Computed values

According to PBE+U, Ag1 Cr2 K3 O8 [P-3m1] has a volume per atom of 16.8 Å^3/atom.
Experimentally, Cs2AgInCl6 (Fm-3m) has a volume of 28.68 Å³/atom (213 K, diffraction). At the DFT-PBEsol level, Cs₂AgInCl₆ double perovskite shows a volume per atom of 28.0 Å^3/atom.
According to PBE+D3(BJ), Ge1 Se4 Sn1 [P2/m] has a volume per atom of 23.7 Å^3/atom.
Experiment gives PtSe2 (P-3m1) at ambient pressure a volume of 20.18 Å³/atom (diffraction). At the DFT (LDA) level, 1T-PtSe₂ [P-3m1] (at 2 GPa) shows a volume per atom of 18.8 Å^3/atom.
In the lab, O5 Ta2 (Pmmm) shows a volume of 12.73 Å³/atom (diffraction). According to SevenNet-0 (machine-learned potential), O5 Ta2 [Cmmm] has a volume per atom of 14.1 Å^3/atom.
In the lab, Cu (Fm-3m) shows a volume of 11.79 Å³/atom (293 K, diffraction). At the DFT-PBEsol level, face-centered cubic Cu shows a volume per atom of 11.3 Å^3/atom.
Experiment gives HfSi (Pnma) a volume of 16.97 Å³/atom (diffraction). According to PET-MAD-S 1.6 (machine-learned potential), FeB-type HfSi [Pnma] has a volume per atom of 16.9 Å^3/atom.
In the lab, unstrained In2 S6 Zn3 (P3m1) shows a volume of 22.29 Å³/atom (diffraction). According to PBE+D3, In2 S6 Zn3 [P3m1] (+1.2% biaxial strain in the (0001) plane) has a volume per atom of 21.7 Å^3/atom.
Experiment gives C1 Si1 (R3m) at ambient pressure a volume of 10.35 Å³/atom (diffraction). According to PET-MAD-S 1.6 (machine-learned potential), C1 Si1 [P3m1] (at 1.5 GPa) has a volume per atom of 10.3 Å^3/atom.
At the DFT-r2SCAN level, Mo1 Ti1 [R-3m] shows a volume per atom of 16.2 Å^3/atom.
According to DFT (LDA), Al2 As1 Sb1 [P-4m2] (-1% uniaxial strain along [100]) has a volume per atom of 25.1 Å^3/atom.
At the MACE-MPA-0 (machine-learned potential) level, C2 Ge2 Hf1 Si3 [P3m1] (at 4 GPa) shows a volume per atom of 14.6 Å^3/atom.
Measurements on unstrained Cr2O3 (R-3c) find a volume of 9.66 Å³/atom (diffraction). At the rigid-ion Morse (force field) level, α-Cr₂O₃ (+1.5% uniaxial strain along [11-20]) shows a volume per atom of 9.9 Å^3/atom.
At the DFT-PBEsol level, Al1 Ga1 O3 [Cm] (-2% biaxial strain in the (001) plane) shows a volume per atom of 9.7 Å^3/atom.
When S2 Ti1 (C2/m) is measured, the volume is 39.12 Å³/atom (diffraction). At the PBE+D3(BJ) level, S2 Ti1 [P6₃mc] shows a volume per atom of 18.5 Å^3/atom.
At the DFT-r2SCAN level, C1 N5 Zr6 [P2/m] (+2.4% uniaxial strain along [100]) shows a volume per atom of 12.4 Å^3/atom.
Experiment gives HgSe (F-43m) a volume of 28.15 Å³/atom (diffraction). According to MACE-MPA-0+D3(BJ) (machine-learned potential), zinc-blende HgSe [F-43m] has a volume per atom of 29.7 Å^3/atom.
According to GFN1-xTB (tight binding), B7 N8 Sc1 [Cm] (+1% uniaxial strain along [010]) has a volume per atom of 9.1 Å^3/atom.
According to DFT-PBEsol, N1 Ti1 W1 [Cm] (-2.25% biaxial strain in the (001) plane) has a volume per atom of 11.6 Å^3/atom.
When CuCl (F-43m) is measured, the volume is 19.90 Å³/atom (diffraction). According to PBE+D4, γ-CuCl has a volume per atom of 19.4 Å^3/atom.
At the DFT-PBE level, Hf3ZrS8 [I-42m] shows a volume per atom of 20.7 Å^3/atom.
When unstrained Si3N4 (P63/m) is measured, the volume is 10.39 Å³/atom (200 K, diffraction). According to PET-OMAD-S (machine-learned potential), beta-Si₃N₄ (-2.25% biaxial strain in the (10-10) plane) has a volume per atom of 10.2 Å^3/atom.
According to DFT-r2SCAN, Be1 S4 Zn3 [P3m1] (+2% biaxial strain in the (11-20) plane) has a volume per atom of 18.8 Å^3/atom.
At the DFT-PBE level, Ag3 Cu2 Ga1 Ni2 [Pmmm] shows a volume per atom of 14.2 Å^3/atom.
According to PBE+D3(BJ), GaAl3B4N8 [Pmm2] has a volume per atom of 10.7 Å^3/atom.
At the DFT-PBE level, NbTi3Si4 [Pmmm] shows a volume per atom of 14.9 Å^3/atom.
At the DFT-PBEsol level, S2 Sn1 [Fd-3m] shows a volume per atom of 23.1 Å^3/atom.
At the rev-vdW-DF2 level, Cl1 Cr1 P1 [P-6m2] shows a volume per atom of 20.1 Å^3/atom.
At the r²SCAN+rVV10 level, Co1 Li2 Mn1 P2 [P-4m2] (-1% biaxial strain in the (001) plane) shows a volume per atom of 13.0 Å^3/atom.
According to MACE-MPA-0 (machine-learned potential), Ca2 In2 O5 [Ima2] has a volume per atom of 14.7 Å^3/atom.
At the DFT-PBE level, O6 Ru1 Sr2 Zr1 [I4/m] shows a volume per atom of 13.3 Å^3/atom.
According to DFT-PBE, Si6 Ta1 W2 [C222] has a volume per atom of 14.0 Å^3/atom.